Computed values

r²SCAN+SOC run on La3Y3InGa2Ge3 (C2, monoclinic) finished: mean atomic volume = 26.2 Å3/atom
r²SCAN run on Zn3Se2Te (C222, orthorhombic) finished: mean atomic volume = 22.3 Å3/atom
HSE run on Ca4PbO5 (I4/m) finished: mean atomic volume = 14.6 Å3/atom
r²SCAN run on SrY2F8 (C2/m, monoclinic) finished: mean atomic volume = 13.2 Å3/atom
GGA-PBEsol run on In2AlAs3 (Cm, monoclinic) finished: mean atomic volume = 21.8 Å3/atom
GGA-PBEsol run on Sr4PdPt3As4 (C2, monoclinic) finished: mean atomic volume = 22.7 Å3/atom
HSE run on Ti4Fe (I4/m), at 12 GPa finished: mean atomic volume = 14.2 Å3/atom
GGA-PBEsol run on aluminum tetraoxycarbide (Al4CO4) (Cmc2_1, orthorhombic), +1% isotropic strain within the (001) plane finished: mean atomic volume = 12.6 Å3/atom [experiment: unstrained Al4CO4 (Cmc21): volume 12.46 Å³/atom (diffraction)]
GGA-PBEsol run on LiNbO3-type NiPbO3 (remark: doubtful: the cells may be in different spin or electronic states, so their differences needn't come from the stated change) finished: mean atomic volume = 10.9 Å3/atom
PET-OMAD-S+D3(BJ) (machine-learned potential) run on carbon disulphide (CS2) (Cmce, orthorhombic), under an applied pressure of 6 GPa finished: mean atomic volume = 17.1 Å3/atom
PET-OMat-S (machine-learned potential) run on Al3PAsSb (P3m1, trigonal), +2.4% isotropic strain within the (11-20) plane finished: mean atomic volume = 25.5 Å3/atom
PET-OMat-S (machine-learned potential) run on Ga4SnSb2Te (I-42m), at 4 GPa finished: mean atomic volume = 28.3 Å3/atom
MACE-MPA-0 (machine-learned potential) run on Ag2SrGeCl6 (R3) finished: mean atomic volume = 28.2 Å3/atom
MS1 run on LiBiOSe (P4/nmm), -0.75% biaxial strain in the (001) plane finished: mean atomic volume = 17.6 Å3/atom
vdW-DF-cx run on tellurium disulfide (TeS2) (C2, monoclinic) (remark: doubtful: it relaxed to a cell whose proportions differ from the given one's by over 8%) finished: mean atomic volume = 24.5 Å3/atom
PET-MAD-S 1.6 (machine-learned potential) run on KRbGeAs2 (Ima2, orthorhombic) finished: mean atomic volume = 32.5 Å3/atom
OFR2 run on Na2LiRhH6 (P-3m1, trigonal) finished: mean atomic volume = 11.3 Å3/atom
GGA-PBEsol run on Hg5S3Se2 (R3m, rhombohedral) finished: mean atomic volume = 26.7 Å3/atom
HSE run on beta-digallium triselenide, -0.8% isotropic strain within the (001) plane finished: mean atomic volume = 25.1 Å3/atom [experiment: unstrained Ga2Se3 (Cc): volume 24.56 Å³/atom (diffraction)]
MS-B86bl run on MgNi2Al (P63/mmc) finished: mean atomic volume = 13.9 Å3/atom
LDA run on RbNa2OCl (P4/mbm) finished: mean atomic volume = 21.2 Å3/atom
PET-OMAD-S+D3(BJ) (machine-learned potential) run on LuScS2BrCl (Pmm2, orthorhombic) finished: mean atomic volume = 23.4 Å3/atom
HSE run on In4NP3 (R3m, rhombohedral), +2% isotropic strain within the (0001) plane finished: mean atomic volume = 23.6 Å3/atom
GGA-PBEsol run on C54 titanium disilicide finished: mean atomic volume = 13.8 Å3/atom [experiment: volume 14.14 Å³/atom (diffraction)]